Calculated properties

formula & space group & case & method & remark & result & experiment \\
\hline
W2MoS9 & Cmmm & - & PBE & - & density of electronic states g(E) within roughly 0.4 eV on either side of the Fermi level 0.604 states/eV per atom & - \\
CaZn2 & P63/mmc & - & PBEsol & - & density of electronic states g(E) within roughly 0.4 eV on either side of the Fermi level 0.485 states/eV per atom & - \\
orthorhombic GaB$_{2}$Sb$_{2}$P & Amm2 & - & rVV10 & - & density of electronic states g(E) within roughly 0.4 eV on either side of the Fermi level 0.318 states/eV per atom & - \\
mawbyite (H$_{2}$PbFe$_{2}$As$_{2}$O$_{10}$) & - & -2% equibiaxial strain in (100) & PBE & doubtful & density of electronic states g(E) within roughly 0.4 eV on either side of the Fermi level 0.271 states/eV per atom; strain energy E$_{s}$ 4.767 meV per atom & - \\
tetragonal Pt$_{2}$NiCu$_{9}$ & P4/mmm & - & PW91 & doubtful & density of electronic states g(E) within roughly 0.4 eV on either side of the Fermi level 0.471 states/eV per atom & - \\
Hf2TiN3 & C2/m & C2/m order & r2SCAN & - & density of electronic states g(E) within roughly 0.4 eV on either side of the Fermi level 0.357 states/eV per atom & - \\
monoclinic HfTaN & Pm & Pm atomic arrangement with 50% mixed pairs & PBEsol & - & density of electronic states g(E) within roughly 0.4 eV on either side of the Fermi level 0.371 states/eV per atom & - \\
orthorhombic WRe$_{3}$O$_{12}$ & Pmm2 & - & LDA & doubtful & density of electronic states g(E) within roughly 0.4 eV on either side of the Fermi level 0.358 states/eV per atom & - \\
BaFe2S3 & Cmcm & -1.5% uniaxial strain along [100] & PBE & doubtful & density of electronic states g(E) within roughly 0.4 eV on either side of the Fermi level 0.668 states/eV per atom; strain energy E$_{s}$ 1.088 meV per atom; σ$_{uniaxial}$ (tensile > 0) -1.033 GPa & - \\
GaBiTe4 & P2/m & - & r²SCAN+D3(BJ) & - & density of electronic states g(E) within roughly 0.4 eV on either side of the Fermi level 0.410 states/eV per atom & - \\
HfPtPd2Ge2 & P2/m & - & PBEsol & - & density of electronic states g(E) within roughly 0.4 eV on either side of the Fermi level 0.564 states/eV per atom & - \\
rhombohedral Mo$_{6}$NiS$_{8}$ & R$\bar{3}$ & at 8 GPa & LDA & - & density of electronic states g(E) within roughly 0.4 eV on either side of the Fermi level 0.594 states/eV per atom; largest on-site spin moment 0.000 μ_B & - \\
trigonal HfTiVN$_{3}$ & P$\bar{3}$m1 & P$\bar{3}$m1 atomic arrangement with 0% mixed pairs & PBE & - & density of electronic states g(E) within roughly 0.4 eV on either side of the Fermi level 0.502 states/eV per atom & - \\
orthorhombic K$_{4}$As$_{3}$ & Cmcm & - & r2SCAN & - & density of electronic states g(E) within roughly 0.4 eV on either side of the Fermi level 0.271 states/eV per atom & - \\
tetragonal MnFeSb & P4/nmm & - & r2SCAN & - & density of electronic states g(E) within roughly 0.4 eV on either side of the Fermi level 0.809 states/eV per atom; largest on-site spin moment 3.410 μ_B & - \\
BaSr2Ru3O9 & Cmmm & - & TPSS & - & density of electronic states g(E) within roughly 0.4 eV on either side of the Fermi level 0.421 states/eV per atom; spin polarization ratio near the Fermi energy -19.36 %; largest on-site spin moment 1.386 μ_B & - \\
NiPt & P3m1 & spins ferromagnetic & revPBE & - & density of electronic states g(E) within roughly 0.4 eV on either side of the Fermi level 1.486 states/eV per atom; spin polarization ratio near the Fermi energy -54.24 %; largest on-site spin moment 0.838 μ_B & Ni0.5Pt0.5 (alloy, Fm-3m): ordered moment 0.28 μB (for Ni, magnetic diffuse neutron scattering) \\
beta-Cu$_{2}$P$_{2}$O$_{7}$ & - & at 3 GPa & PBE & - & density of electronic states g(E) within roughly 0.4 eV on either side of the Fermi level 0.452 states/eV per atom; largest on-site spin moment 0.000 μ_B & - \\
orthorhombic Ga$_{5}$SbAs$_{6}$ & Pmm2 & - & LAK & - & density of electronic states g(E) within roughly 0.4 eV on either side of the Fermi level 0.142 states/eV per atom & - \\
trigonal Mo$_{2}$Nb$_{4}$C$_{3}$N$_{3}$ & P3m1 & - & PBE & - & density of electronic states g(E) within roughly 0.4 eV on either side of the Fermi level 0.338 states/eV per atom & - \\
hexagonal TiMoN$_{2}$ & P$\bar{6}$ & - & TPSS & - & density of electronic states g(E) within roughly 0.4 eV on either side of the Fermi level 0.294 states/eV per atom & - \\
monoclinic Ge$_{4}$SSe$_{7}$ & Pm & - & rev-vdW-DF2 & - & density of electronic states g(E) within roughly 0.4 eV on either side of the Fermi level 0.322 states/eV per atom & - \\
tetragonal Mo$_{5}$B$_{2}$Si & I4/mcm & - & PBE & - & density of electronic states g(E) within roughly 0.4 eV on either side of the Fermi level 0.630 states/eV per atom & - \\
TaMo3S8 & P-6m2 & +3% biaxial strain in the (0001) plane & LDA & - & density of electronic states g(E) within roughly 0.4 eV on either side of the Fermi level 0.187 states/eV per atom & - \\